DFT results

CaCoAlSi₂ (I4̄m2); r²SCAN (remark: without LO-TO splitting); maximum zone-center phonon frequency (no LO-TO splitting): 440 cm-1
1T-hafnium disulphide (P3̄m1), at 1 GPa; LDA (remark: without LO-TO splitting); maximum zone-center phonon frequency (no LO-TO splitting): 341 cm-1 [measured: HfS2 (P-3m1) at ambient pressure: highest zone-centre phonon 336 cm⁻¹ (single crystal, Raman scattering)]
SrThBr6 (R-3); PBEsol; elastic stiffness coefficient c33: 18.65 GPa; elastic stiffness coefficient c44: 8.88 GPa; polycrystalline Poisson's ratio ν (Hill average): 0.269; polycrystalline longitudinal sound velocity: 2.017 km s⁻¹; transverse wave speed cT in a polycrystalline solid: 1.133 km s⁻¹; θD^el: 113.1 K
Nb₄S₅Se₃ (Cm); MVS; theoretical energy gap: 0.00 eV
Zr₄SiGe₃ (Pm); r²SCAN; mean Si–neighbor distance (9 nearest neighbors): 2.753 Å; mean Ge–neighbor distance (9 nearest neighbors): 2.783 Å
Ta₃Mo (Cmcm); OFR2; mean density of states in a window of roughly ±0.2 eV centred on EF: 1.032 states/eV per atom
BeZn₃Se₄ (Pm), +0.8% biaxial strain in the (010) plane; PBEsol; lowest zone-centre optic mode frequency (negative when imaginary): 55.04 cm-1; relative permittivity εr (electronic contribution, averaged over directions): 6.941; mean long-wavelength refractive index: 2.635
CdLa3O (Pm-3m), +1% uniaxial strain along [110]; HSE06; E_strained − E_unstrained: 0.790 meV/atom; uniaxial tensile stress (negative in compression): 0.960 GPa